PBE gives orthorhombic B3 N1 P2 (Cmc2_1) a density ρ of 3.119 g/cc, an avg. NN distance rNN of 1.719 Å, a unit-cell parameter a of 9.015 Å, a lattice constant b of 5.178 Å, a length of lattice vector c of 4.944 Å and an average distance d_avg from N to the 4 nearest atoms of 1.626 Å. PBE predicts that a two-dimensional crystal of Ga2 S1 Te1 (remark: doubtful) has an E_vac − E_VBM of 5.56 eV. PBE predicts that Ba substituting for Cs in tetragonal CsHF2 (I4/mcm) (1 in 8) has a unit-cell parameter a of 6.236 Å, a length of lattice vector c of 8.138 Å, a doped-site bond distance d_avg, averaged over the 8 nearest neighbours of 2.751 Å and a relative variation of the volume per atom of 2.159 %. PBEsol predicts that the Sb_Cd defect in rhombohedral Cd1 Mg1 O6 Sn2 (R3) (1 in 4) (remark: doubtful) has a substitution energy E_sub of 1.54 eV. PBEsol gives a (100) slab of tetragonal Ce1 O1 P1 Ru1 (P4/nmm) (7.9 Å film) a magnetization M of 0.11 Bohr magnetons per atom. PBE predicts that the Mo_Sc defect in rhombohedral Al2 In1 O6 Sc1 (R3) (1 in 4) has a unit-cell parameter a of 5.162 Å, a length of lattice vector c of 13.47 Å, a doped-site bond distance d_avg, averaged over the 6 nearest neighbours of 2.128 Å and a relative variation of the volume per atom of 0.581 %. vdW-DF-cx gives a (11-20) film of AlCu (about 8 Å thick) an E_vac − EF of 4.28 eV. PBE gives L21 Co2FeSi a volume of 11.1 Å3/atom. PBEsol predicts that a (11-20) slab of rhombohedral Cd1 O2 Zn1 (R3m) (8.4 Å film) has an E_vac − E_VBM of 5.72 eV. PBEsol gives a (11-20) slab of trigonal Al1 B1 N2 (P3m1) (5.7 Å film) a conduction band minimum below the vacuum level of 2.81 eV. HSE06@PBE predicts that a two-dimensional crystal of hexagonal In2 Se1 Te1 (P6_3mc) (2 layers) (remark: doubtful) has an E_vac − E_VBM of 5.44 eV. PBEsol predicts that O substituting for N (site 4 of 4) in α-Si3N4 (P31c) (1 in 16) has a substitution energy E_sub of 1.19 eV. LDA predicts that BaGe3 (P63/mmc) has a ΔHf of -0.45 eV/atom. MACE-MPA-0 (machine-learned potential) gives Y2TaNbO8 (P-1) a bulk modulus B of 174 GPa. PBE+D3(BJ) predicts that HfZrSn3S5Se5 (P3m1) has a harmonic average of the effective mass of holes over crystal directions of 0.337 mₑ and a ΔE_mix vs. P3m1 Zr2Sn3S5Se5 and P3m1 Hf2Sn3S5Se5 of 0.877 meV/atom. r²SCAN predicts that the (11-20) surface of AgInSn (P3m1) (3.5 Å film) has an E_surf of 0.56 J/m^2. PBE gives the neutral Sn_Se defect in rhombohedral Pb1 S1 Se1 Sn1 (R3m) (28-atom cell) an average outward breathing displacement of the defect's nearest neighbours of -0.023 Å and a largest displacement of a host atom of 0.154 Å. PBEsol gives a (010) slab of monoclinic Al3 N4 Sc1 (Cm) (6.4 Å film) an E_vac − E_VBM of 5.08 eV. r²SCAN predicts that a neutral As interstitial in Ga2NAs (P3m1) (36-atom cell, from the pure elements) (remark: doubtful: it includes the strain energy of another functional's geometry) has an E_form of 1.27 eV. PET-OMat-S (machine-learned potential) predicts that a (001) slab of cubic Te2 Ti1 (Fd-3m) (5.4 Å film) has an E_surf of 0.27 J/m^2. HSE03 predicts that a (11-20) slab of trigonal Ga1 In1 Sb2 (P3m1) (8.9 Å film) has a conduction band minimum below the vacuum level of 3.70 eV. PBE+D3(BJ) gives a two-dimensional crystal of monoclinic As2 Se3 (P2_1/c) (2 layers) a conduction band minimum below the vacuum level of 3.98 eV. PBE gives a (001) film of Ni3In2Sb2 (about 10 Å thick (on the ordered crystal's own axes), with Au for the outermost Ni) (remark: doubtful: the average over energy may be far from the value at the Fermi level itself, and can even change the other way) a DOS within ~0.2 eV of EF of 0.537 states/eV per atom. WC predicts that orthorhombic C3 Nb1 Ta1 W1 (Imm2) (remark: doubtful: it includes the strain energy of another functional's geometry) has a ΔHf of -0.43 eV/atom. r²SCAN predicts that trigonal K1 Na1 O3 Te1 (P3) has a density ρ of 3.710 g/cc, an avg. NN distance rNN of 2.092 Å, a unit-cell parameter a of 6.047 Å, a length of lattice vector c of 6.720 Å, an average distance d_avg from K to the 6 nearest atoms of 2.761 Å and an average distance d_avg from Na to the 6 nearest atoms of 2.680 Å. MS2 predicts that a (100) slab of C54 TiGe2 (6.3 Å film) has an E_vac − EF of 4.08 eV. r²SCAN+D3(BJ) gives a sheet of GaTe (R3m) (2 layers) an avg. NN distance rNN of 2.546 Å, a height difference Δz between the highest and lowest atoms of 13.45 Å and an average interlayer spacing of 8.500 Å. PBE+D3(BJ) gives a sheet of BiSbSeTe2 (C2/m) (1 layer) an E_vac − E_VBM of 5.11 eV. PBE predicts that a (100) slab of monoclinic Pd2 Rh1 (C2/m) (20.2 Å film) has an avg. NN distance rNN of 2.709 Å, a height difference between the highest and lowest nuclei in the film of 18.09 Å and a shortest interatomic distance d_min of 2.662 Å. HSE06@PBE gives BaZrS3 (P3m1) a computed direct band gap of 2.504 eV. When BaZrS3 (Pnma) is measured, the band gap is 1.92 eV (single crystal, 295 K, band-to-band photoluminescence). PBE predicts that a (110) slab of tetragonal Al2 Ru1 (I4/mmm) (17.8 Å film) has an E_surf of 1.72 J/m^2. HSE06@PBE predicts that a sheet of InGaS2 (R3m) (2 layers) (remark: doubtful) has a conduction band minimum below the vacuum level of 4.56 eV.